Calculated properties

HSE06@PBE gives a (11-20)-oriented trigonal ordered In0.5Ga0.5P surface (space group No. 156) (thickness t = 8.1 Å) a calculated smallest direct gap of 2.322 eV. In experiments on bulk In0.5Ga0.5P (alloy, F-43m), the band gap is 1.85 eV (direct). r2SCAN+SOC predicts that Cs2ClBr (space group R-3m) (remark: doubtful: it includes the strain energy of another functional's geometry) has a formation energy of -2.18 eV/atom. DFT (LDA) gives the (10-10) surface of wurtzite MgTe (space group P63mc) (4.0 Å film) an ionization potential of 6.10 eV. DFT-PBEsol gives Cs2MnH6 (space group Fm-3m) a formation energy of -0.14 eV/atom. HSEsol gives a (101)-oriented tetragonal ordered Sr0.5Ba0.5H2 surface (space group No. 123) (thickness t = 7.1 Å) an electron affinity of 2.09 eV. DFT-HSE06 predicts that monoclinic MnPS3 (space group No. 12) (remark: not the ground state) has a calculated band gap of 1.84 eV. Measurements on it find an optical gap of 3.0 eV (monoclinic). DFT-r2SCAN predicts that fcc Co has a density of states within about 0.2 eV of the Fermi level of 0.687 states/eV per atom, a mean Fermi velocity of 5.275 10⁵ m/s, a spin polarisation near the Fermi level of -64.27 % and a largest spin moment on one atom of 1.912 μB. As measured, Co (cubic close-packed (fcc), nanocrystalline, Fm-3m) has an ordered moment of 1.8 μB (film, 21.6 nm, for Co, 300 K, SQUID magnetometry). DFT (LDA) gives a two-dimensional structure of trigonal SSeSn (space group No. 156) (thickness of 2 layers) an electron affinity of 5.68 eV. DFT-PBEsol predicts that a (110)-oriented cubic F2Sr surface (space group No. 225) (thickness t = 14.3 Å) has an ionization potential of 6.50 eV. Experimentally, F2Sr (Fm-3m) has an ionisation energy of 10.96 eV (printed as work function, Fermi energy plus half the gap). DFT-PBE predicts that the (001) surface of Si (space group Ia-3) (13.3 Å film, hydrogen-capped) has a surface energy relative to the bulk and H2 molecules of 0.073 J/m². DFT-PBE predicts that a (110)-oriented tetragonal InN3Sc2 surface (space group No. 139) (thickness t = 4.6 Å) has a mean distance to the nearest neighbour of 2.173 Å, a distance between the film's outermost nuclei of 2.401 Å and a shortest distance between two atoms of 2.117 Å. DFT-r2SCAN predicts that a (001)-oriented C54 Si2Ti surface (thickness t = 8.5 Å) has a density of states within about 0.2 eV of the Fermi level of 0.677 states/eV per atom.